Calculated properties

Formula & Symmetry & Case & observed & Method & Remark & Result \\
\hline
Zr$_{2}$Cr$_{2}$C$_{3}$Si & #156 & - & - & SevenNet-0 (machine-learned potential) & - & Voigt–Reuss–Hill shear modulus 83.93 GPa; E$_{Hill}$ 223.0 GPa; stiffness matrix element C11 303.4 GPa; stiffness matrix element C12 169.4 GPa; stiffness matrix element C13 178.0 GPa; stiffness matrix element C33 294.6 GPa \\
NbTaTiSi$_{6}$ & #3 & - & - & SevenNet-l3i5 (machine-learned potential) & - & ΔE$_{f}$ -0.53 eV per atom \\
Ru$_{4}$GeSi$_{3}$ & #146 & -4.5% biaxial strain in the (0001) plane & - & DFT (r2SCAN) & - & lattice parameter a 6.384 Å; c-axis lattice parameter 8.574 Å; mass density 9.237 g/cc; average nearest-neighbor distance 2.362 Å; minimum first-shell distance around Ge 2.486 Å; longest Ge bond length in the first coordination shell 2.933 Å \\
delta3-molybdenum mononitride & - & - & - & DFT (r2SCAN) & - & near-Fermi-level density of states (DOS, window half-width ≈ 0.4 eV) 0.383 states/eV per atom \\
B2 FeCo & #221 & - & - & EAM (force field) & without LO-TO splitting & maximum zone-center phonon frequency (no LO-TO splitting) 289 cm-1 \\
Pd$_{2}$SrAsGe & #107 & - & - & DFT (r2SCAN) & - & volume 19.8 Å3/atom \\
SnHgCu$_{2}$S$_{4}$ & #31 & - & SnHgCu2S4 (I-42m): band gap 0.83 eV (powder, UV/Vis/NIR diffuse reflectance) & HSEsol & - & computed bandgap energy 0.57 eV \\
SnHfCa$_{2}$O$_{6}$ & #25 & - & - & RPBE & - & computed minimum direct energy gap 3.355 eV \\
Al$_{2}$Ba$_{3}$Si$_{2}$ & #71 & - & - & DFT-PBEsol & - & ΔE$_{f}$ -0.38 eV per atom \\
Mo$_{2}$NbTi & #10 & - & - & revPBE & - & near-Fermi-level density of states (DOS, window half-width ≈ 0.2 eV) 1.197 states/eV per atom; mean magnitude of the group velocity on the Fermi surface 3.704 10⁵ m/s \\
27R-silicon carbide & - & +2% uniaxial strain along [1-100] & unstrained SiC (α, wurtzite, P63mc): electron mass 0.6 m_e & DFT-PBEsol & - & electron band mass 0.38 m_e \\
chalcopyrite LiInSe2 & I-42d & - & - & DFT-PBE & - & ΔE$_{f}$ -0.88 eV per atom \\